pyrite-type copper disulphide
functional: r2SCAN meta-GGA
average volume per atom: 16.1 Å3/atom
experimental value: volume 16.17 Å³/atom (diffraction)

tetragonal ordered PbS0.5Se0.5 (space group P-4m2, tetragonal)
functional: DFT (PBE)
remark: doubtful
hole effective mass (harmonic mean over directions): 0.610 m_0

orthorhombic ordered Mg0.5Zn0.5O (space group Pmn2_1, orthorhombic), at p = 10 GPa
functional: DFT (PBEsol)
lowest optical-branch frequency at the BZ center (negative for an imaginary mode): 97.51 cm-1
mean clamped-ion dielectric constant: 3.668

Sr2MnRePb4 (space group I-4m2)
functional: DFT (PBE)
net spin moment: 0.45 Bohr magnetons per atom

cubic Li2PdCd (space group Fm-3m, cubic)
functional: DFT (PBE)
density of states within about 0.2 eV of the Fermi energy: 0.333 states/eV per atom
⟨vF⟩: 8.783 10⁵ m/s

Zn2Cd4SeTe5 (space group Pmm2)
functional: PET-MAD-S 1.6 (machine-learned potential)
average volume per atom: 31.8 Å3/atom

Co3Sn2S2 (space group R-3m), spins ferromagnetic
functional: DFT (PBE)
net spin moment: 0.14 Bohr magnetons per atom
experimental value: Co3Sn2S2 (R-3m): net moment 0.129 μB/atom (roughly, at 2 K, by SQUID magnetometry, on a single crystal)

hexagonal In2SbF (space group P-6m2, hexagonal), at p = 2 GPa
functional: DFT-LDA
average volume per atom: 21.6 Å3/atom